Ba1 Pd2 Zn2 (space group No. 139), (112)-oriented surface by r2SCAN -> work function 3.23 eV
marcasite-type RuAs2 (space group Pnnm) by r2SCAN+rVV10 -> density 8.31 g/cm³, energy above competing phases -143 meV/atom, cohesive energy 4.74 eV/atom; vs measured: density = 8.364 g/cm³ (loellingite, 298 K)
HfMoMn (space group Imma) by r2SCAN -> density 11.06 g/cm³, energy above competing phases 44 meV/atom, cohesive energy 5.21 eV/atom, states at Fermi level 0.61 per eV per atom
Ni1 Sc1 Si1 (space group No. 62), (101)-oriented surface by r2SCAN -> adsorption energy of O by r2SCAN -2.01 eV, adsorption energy of C by r2SCAN 1.70 eV, adsorption energy of C less that of O by r2SCAN 3.71 eV
ZnNiGeO4 (space group P4122) by r2SCAN+U -> shear modulus 84 GPa, Young's modulus 221 GPa
chalcopyrite silver gallium diselenide by HSEsol -> calculated band gap 1.35 eV; vs measured: band gap = 1.83 eV
Ga1 Ni1 Zn1 (space group No. 131) by r2SCAN -> shear modulus 58 GPa, Young's modulus 149 GPa
Se2 Tl1 Y1 (space group No. 166) by r2SCAN+rVV10 -> density 6.56 g/cm³, energy above competing phases -57 meV/atom, cohesive energy 4.63 eV/atom; vs measured: Se2 Tl1 Y1 (monoclinic): density = 6.34 g/cm³ (X-ray)